Calculated properties

tetragonal Ca4 Ir3 O4 Sc2 [I4/mmm] was studied in r2SCAN meta-GGA, where its E_f equals -2.19 eV per atom.
The V_{Tb}⁰ defect in hexagonal H5 Se2 Tb3 [P6₃/mmc] was studied in r2SCAN meta-GGA (remark: 4f moments left out), where its net magnetic moment of the vacancy supercell relative to the pristine supercell equals 0.00 Bohr magnetons.
triclinic As1 F10 K1 Na1 Sb1 [P1] was studied in HSE06 hybrid DFT, where its calculated energy band gap equals 4.74 eV.
Within HSE06+D3, CdZnSe2 [P-4m2] is found to have a calculated direct band gap of 1.91 eV, a calculated energy gap including spin-orbit interaction of 1.77 eV, a density of 5.62 g cm⁻³ and an energy above the convex hull of competing phases of 13 meV per atom. Experimentally, CdZnSe2 (alloy, F-43m) has a band gap of 2.1 eV (experimental value quoted from Adachi's 2009 compilation).
Within r2SCAN+D4, Nd2O2(CN2) [P-3m1] is found to have an E_f of -2.31 eV per atom.
A (531)-oriented surface of orthorhombic Ag2 Sb1 Tb5 [Fmmm] was studied in r2SCAN+rVV10, where its work function equals 3.33 eV.
GdSb11As12Te36 [Cm] was studied in r2SCAN+rVV10, where its bulk modulus B0 equals 25 GPa.
Within r2SCAN meta-GGA, monoclinic Hf1 Mo2 O6 [P2₁/c] is found to have a bulk modulus B0 of 261 GPa.
Within HSE06 hybrid DFT, rhombohedral Al1 Ga1 Se2 Si2 [R-3m] is found to have a calculated direct band gap of 1.74 eV and a calculated energy gap including spin-orbit interaction of 1.72 eV.
Within r2SCAN+U, delafossite CuAlO₂ [R-3m] is found to have an elastic shear modulus of 83 GPa and a Young's modulus of 217 GPa.
trigonal O6 Sc2 W1 [P321] was studied in r2SCAN meta-GGA, where its E_f equals -3.22 eV per atom.
Al2S3 [P-3m1] was studied in vdW-DF3-opt2, where its density equals 2.52 g cm⁻³. Experiment gives Al2S3 (wurtzite) a density of 2550 kg/m³, or 2.55 g/cm³.
Within r2SCAN+rVV10, a (010)-oriented surface of orthorhombic Ac1 Cl1 S1 [Pbca] is found to have an ionization energy of 6.20 eV.
orthorhombic Ca2 O4 Ru1 [Pbca] (bands: r2scan, kelvin: 600) was studied in r2SCAN+DMFT on the frontier bands at 600 K, where its instantaneous local magnetic moment along one axis from DMFT on the frontier bands equals 1.99 Bohr magnetons.
Within r2SCAN+rVV10, cubic Mg1 Rh2 S4 [Fd-3m] is found to have a net magnetic moment μ of 0.00 μB per atom.
Within r2SCAN meta-GGA, monoclinic Ir1 Ni40 Te32 [Pm] is found to have a volume of 19.1 Å3/atom.
tetragonal Ca1 F2 [P4₂/mnm] was studied in r2SCAN meta-GGA, where its bulk modulus B0 equals 71 GPa. Experiment gives Ca1 F2 (fluorite, Fm-3m) a bulk modulus of 86.4 GPa (isotropic polycrystal average).
rhombohedral Ge11 Mg4 Se24 Sn1 [R3] was studied in r2SCAN+rVV10, where its net magnetic moment μ equals 0.00 μB per atom.
monoclinic Au3 Co2 Ta3 [P2/m] was studied in r2SCAN meta-GGA, where its elastic shear modulus equals 56 GPa and its Young's modulus equals 154 GPa.
Within r2SCAN meta-GGA, tetragonal C4 Nb1 Ta1 Ti2 [I-4m2] is found to have an E_f of -0.88 eV per atom.
orthorhombic In1 La3 O6 [Cmc2₁] was studied in r2SCAN+rVV10, where its volume equals 16.3 Å3/atom.
Within HSE06 hybrid DFT, tetragonal Hf1 N2 Sr1 [P4/nmm] is found to have a calculated direct band gap of 2.60 eV and a calculated energy gap including spin-orbit interaction of 2.52 eV.
rhombohedral Cu1 F18 Nb3 [R-3] was studied in r2SCAN+rVV10 (remark: the magnetic order is undecided), where its maximum magnetic moment on an individual atom equals 1.25 Bohr magnetons, its spontaneous magnetization equals 0.08 T and its energy change from FM to the most stable non-FM ordering equals 0.0 meV per magnetic atom.
Within r2SCAN meta-GGA, a (114)-oriented surface of tetragonal ordered TaGa₂.₅Al₀.₅ [I-4m2] (remark: on (114), next to Ta) is found to have a CH₄ dissociation barrier relative to the adsorbed molecule at the r2SCAN level of 0.95 eV, an activation barrier Ea for dissociative adsorption of CH₄(g) calculated with the r2SCAN functional of 0.85 eV and a DFT-r2SCAN transition-state energy for bond cleavage in CH₄ of 0.85 eV.